Calculated properties

Compound  Space group  Case  Method  Remark  Result  lab value
tetragonal BaAu₂O₄  #88  -  r²SCAN  -  G 34 GPa; elastic modulus 92 GPa  -
rhombohedral Tb₃Au₃GeSb₃  #161  -  r²SCAN  -  D_calc 10.47 g/cm^3; decomposition energy ΔEd (compound minus competing phases) 49 meV per atom; total density of states (TDOS) at EF 0.15 per eV per atom  -
Ge2SiO6  P42/mnm  -  r2SCAN+rVV10  -  formation energy from the elements -2.24 eV atom⁻¹  -
Ca2Ge7O16  P-4b2  interstitial Ru  the study of a defect (r2SCAN, against HSE06's band edges)  -  defect formation energy at mid-gap under the most favorable growth conditions 2.48 eV; interstitial incorporation energy of ruthenium from its elemental phase, with the Fermi level at the centre of the band gap 2.48 eV  -
rhombohedral Zr₉In₄C₆(0001) surface  #166  slab: large  RPBE  -  adsorption energy of CO calculated with the RPBE functional -0.01 eV  -
triclinic Li₈Ag₃₁AuF₄₀  #1  -  r²SCAN  -  G 16 GPa; elastic modulus 45 GPa  -
Ba2Mg14Pt8Cu21  R3m  -  r²SCAN  -  magnetization M 0.00 μB/atom  -
tetragonal Cs₂Sc₅MgIr₈Ge₂  #139  -  r2SCAN+rVV10  -  D_calc 10.22 g/cm^3; atomization energy per atom 5.88 eV atom⁻¹; total density of states (TDOS) at EF 0.439 per eV per atom  -
monoclinic Zr₂TeO₆  #14  -  TASK  -  calculated TASK lowest direct band gap minus fundamental band gap 0.16 eV  -
trigonal ditungsten boride (W₂B)  #154  -  r²SCAN  -  bulk elastic modulus 346 GPa  -
orthorhombic Rb₄TiSiAs₄  #23  -  r2SCAN+rVV10  -  D_calc 3.72 g/cm^3; decomposition energy ΔEd (compound minus competing phases) -5 meV per atom; atomization energy per atom 3.22 eV atom⁻¹  -
hexagonal Y₆MoSb₂  #189  non-spin-polarized  r²SCAN  -  V/N 28.1 Å³/atom  -
enargite Cu₃AsS₄  -  -  r2SCANh  -  calculated lowest direct bandgap 0.97 eV; D_calc 4.52 g/cm^3; decomposition energy ΔEd (compound minus competing phases) -6 meV per atom  smallest direct gap 1.44 eV (optical and photocurrent spectra), density 4.5 g/cm³ (enargite, specific gravity)
CoNi2  P63/mmc  (0001) surface, slab: large  BEEF-vdW, on RPBE's structures  -  adsorption energy ΔE_O calculated with the BEEF-vdW functional 0.34 eV  -
orthorhombic Ca₂Cu₂Ga(013) surface  #71  -  r²SCAN  -  WF 3.28 eV  -
KSrSiTe3  C2/m  -  r²SCAN  -  formation energy from the elements -1.11 eV atom⁻¹  -
hexagonal Sc₆In₂N₅  #194  -  r²SCAN  -  G 87 GPa; elastic modulus 217 GPa  -
PbCrO4  I41/a  -  r2SCAN+U  -  calculated lowest direct bandgap 1.96 eV  PbCrO4 (P21/c): band gap 2.3 eV
tetragonal CsZr₂OTe₂  #123  -  r2SCAN+rVV10  -  bulk elastic modulus 49 GPa  -
MoTeSe  Pnnm  -  r²SCAN  -  formation energy from the elements -0.52 eV atom⁻¹  -
rhombohedral Ru₃IrSi₄  #146  -  r²SCAN  the magnetic order is undecided  magnetization M 0.11 μB/atom  -
tetragonal SrCaS₂  #123  -  r2SCAN+rVV10  -  bulk elastic modulus 58 GPa  -
cubic LiV₂O₄  #227  -  r²SCAN  -  V/N 9.9 Å³/atom  volume 10.00 Å³/atom (295 K, diffraction)
LaY3Hf3N8  Cmc21  -  r²SCAN  -  formation energy from the elements -1.90 eV atom⁻¹  -
tetragonal vanadium dioxide chloride (VO₂Cl)  #85  -  r2SCAN+rVV10  -  V/N 17.6 Å³/atom  -
NiIrGa3  P3m1  -  RPBE  -  RPBE adsorption energy of H -0.27 eV  -
trigonal BaPa₂O₆  #162  -  r²SCAN  -  formation energy from the elements -3.70 eV atom⁻¹  -
spinel magnesium indium oxide  -  Va_O  r2SCAN, against HSE06's band edges  -  oxygen vacancy donor level below the conduction band minimum 0.96 eV; min(ET − EV, EC − ET) for the deepest defect level 1.30 eV  -
Ba4Cu5Ag  R3m  -  r²SCAN  -  formation energy from the elements -0.04 eV atom⁻¹  -
orthorhombic In₂Ga₄S₉  #36  -  r2SCAN+rVV10  -  V/N 21.5 Å³/atom  -
orthorhombic IrIn  #63  -  r²SCAN  -  bulk elastic modulus 171 GPa  -
monoclinic Sr₁₆CuHf₇O₃₂  #10  -  PBE0  the magnetic order is undecided  magnetization M 0.02 μB/atom  -